Simulation summary

Calculations on Mg₂TlGa in F4̄3m with PET-MAD-S 1.6 (machine-learned potential) yield a heat of formation of 0.09 eV/atom. Calculations on TaW₅N₆ in P3m1 with MACE-MPA-0 (machine-learned potential) yield a mean atomic volume of 11.9 Å3/atom. With PET-OMat-S+D3(BJ) (machine-learned potential), we obtain for Al₂AsP in P4̄m2 a mean atomic volume of 21.5 Å3/atom. Calculations on Ga₄P₂AsSb in Pm with PET-OMat-S+D3(BJ) (machine-learned potential) yield a mean atomic volume of 22.9 Å3/atom. Calculations on RbAgBr₂ in P3̄m1 with HSE03 yield a calculated band gap of 3.29 eV. With PBE, we obtain for Li₂SbNbO₆ in Amm2 a mean atomic volume of 14.6 Å3/atom. Calculations on CdSnSb₂ in P3m1 (+1% uniaxial strain along [0001]) with PBE+rVV10L yield an electronic density of states near the Fermi level (within about 0.2 eV) of 0.292 states/eV per atom, an E_strained − E_unstrained of 0.521 meV atom⁻¹ and an axial stress under uniaxial loading (tensile positive) of 0.521 GPa. Calculations on YTaO₄ (yttrium orthotantalate) in P4̄m2 (at 6 GPa) with r2SCAN0 yield a calculated band gap of 4.92 eV. Measurements on YTaO4 (phase not stated) find an optical gap of 5.1 eV (undoped, absorption and luminescence spectra). Calculations on AuScO₂ in P6₃/mmc (+3% biaxial strain in the (0001) plane, other dimensions held) with HSE06 (remark: doubtful: the step to a band edge, which was taken from another method's bands, may not hold here) yield a calculated minimum direct energy gap of 3.351 eV. With rev-vdW-DF2, we obtain for Au2PdIn in Pmmm a mean atomic volume of 17.5 Å3/atom. With PBE, we obtain for WCrO₆ in P4/mmm (on the lattice of WMoO6) a magnetic moment per atom of 0.00 μB/atom. With PBE, we obtain for TaWCrC in P3m1 an electronic density of states near the Fermi level (within about 0.4 eV) of 0.867 states/eV per atom and a ΔE relative to the P3̄m1 ordered structure (0% unlike pairs) of -7.381 meV atom⁻¹. Calculations on LaNbSe₄ in P4̄m2 (at 1.5 GPa) with PBEsol yield a mean atomic volume of 24.5 Å3/atom. With r2SCAN+D4, we obtain for TlNa₂AgO₂ in I4mm a lowest ω_opt(Γ) (< 0 if imaginary) of 43.82 cm⁻¹. Calculations on Mo₂Ru₅Co in Amm2 with LAK yield a mean atomic volume of 14.1 Å3/atom. Calculations on Mo (molybdenum) with PBEsol yield a mean atomic volume of 15.3 Å3/atom. As measured, it has a volume of 15.59 Å³/atom (diffraction). Calculations on Bi₅AsSe₃Te₃ in P3m1 with PBE+D3(BJ) yield a mean atomic volume of 29.8 Å3/atom. Calculations on TaW₂MoC₄ in Amm2 with PBEsol yield an electronic density of states near the Fermi level (within about 0.2 eV) of 0.370 states/eV per atom. Calculations on RuCu₂ in Fm3̄m with PBEsol yield a heat of formation of 1.00 eV/atom. With HSE06, we obtain for an atomically thin sheet of WMoS₄ a calculated minimum direct energy gap of 2.209 eV. Calculations on In5PAs4 in I-4 (-2% biaxial strain in the (001) plane) with AM05 yield a calculated band gap of 0.00 eV. Calculations on MnFeCo₃Pd₃ in P4mm (on the lattice of MnFeCo3Ni3) with PBEsol yield a mean nearest-neighbour distance of 2.374 Å and an average of the 12 shortest interatomic distances from the Pd site of 2.520 Å. Calculations on In₃Ga₂AlP₆ in C222 (on the lattice of In3Ga2AlAs6) with PET-OMAD-S (machine-learned potential) yield a B0 of 42 GPa. Calculations on V₅FeO₉F₃ in Amm2 with r2SCAN yield a magnetic moment per atom of 0.67 μB/atom. Calculations on In₂Ga₃Al₃N₈ in Pm (-1% biaxial strain in the (001) plane) with r2SCAN yield a calculated minimum direct energy gap of 1.429 eV. Calculations on CuO (copper monoxide) in F4̄3m with LDA yield an electronic density of states near the Fermi level (within about 0.2 eV) of 1.091 states/eV per atom, an average electron speed at the Fermi level of 2.946 10⁵ m/s, a Voigt–Reuss–Hill shear modulus of 19.29 GPa, an isotropic Young's modulus in the Voigt–Reuss–Hill (VRH) scheme of 55.85 GPa, a stiffness matrix element C11 of 187.9 GPa and a stiffness matrix element C12 of 173.7 GPa. Experimentally, CuO (C2/c) has a shear modulus of 47 GPa (polycrystal, measured elastic data extrapolated to full density) and a Young's modulus of 125 GPa (polycrystal, measured elastic data extrapolated to full density). Calculations on SnSi3O8 in Immm with PBE (remark: without LO-TO splitting) yield a top zone-centre optical mode of 886 cm⁻¹. With PW91, we obtain for an atomically thin sheet of AuInSe₂ a WF of 4.60 eV. Calculations on Sr₃TeO₆ (tristrontium tellurate) in R3̄ with PBEsol yield a ρ of 5.436 g/cc, a mean nearest-neighbour distance of 2.099 Å, a lattice constant a of 6.030 Å, a lattice parameter c of 14.16 Å and an average of the 6 shortest interatomic distances from the Sr site of 2.544 Å. With rev-vdW-DF2, we obtain for MoO₂ (molybdenum(IV) oxide) in Fm3̄m a magnetic moment per atom of 0.67 μB/atom. Calculations on 21R-carborundum in R3m (-2% uniaxial strain along [1-100]) with MACE-MPA-0 (machine-learned potential) yield a mean atomic volume of 10.4 Å3/atom. Experiment gives unstrained SiC (P3m1) a volume of 10.34 Å³/atom (diffraction). With PBEsol, we obtain for Mn₂CoNiP₂ in Pmn2₁ a longest Co–neighbour distance in the first coordination sphere of 2.715 Å.